Simulation summary

crystal & space group & system & experiment & theory & result \\
\hline
delta-uranic oxide & - & - & density = 6.69 g/cm³ (δ, cubic); UO3 (P21): band gap = 2.17 eV (experimental value quoted from Idriss) & r2SCANh & computed smallest direct band-gap energy E_g,dir 3.03 eV; density 6.78 g/cc \\
RbTlMgSnO4 & R3c & - & - & HSE06 hybrid DFT & net magnetization 0.00 μB per atom \\
RbGa3O5 & R-3c & H in an interstitial position & - & the study of a defect (r2SCAN, against HSE06's band edges) & ΔH_f of the defect at E_F = E_VBM + E_g/2 in its most favorable growth limit 0.06 eV \\
SrNiSi4O10 & P4/ncc & spin-restricted & - & r2SCAN+U & formation energy -2.90 eV per atom \\
tungstia & Pmn2_1 & - & WO3 (P21/c): density = 7.16 g/cm³ & r2SCAN+U & density 6.36 g/cc; energy relative to the most stable decomposition products 8 meV atom⁻¹ \\
Ra3Sn2Te6(01-12) & R-3c & - & - & r2SCAN meta-GGA & ionization potential 4.45 eV \\
TiVO4 & Pca2_1 & - & - & r2SCAN meta-GGA & density 4.44 g/cc; energy relative to the most stable decomposition products 50 meV atom⁻¹; cohesion energy 6.39 eV per atom \\
RuVO2F6 & Amm2 & - & - & r2SCAN+rVV10 & highest magnetic moment on any atom 1.42 Bohr magnetons; saturation magnetization 0.00 T; FM stabilisation energy against the most favourable competing order -56 meV per magnetic atom \\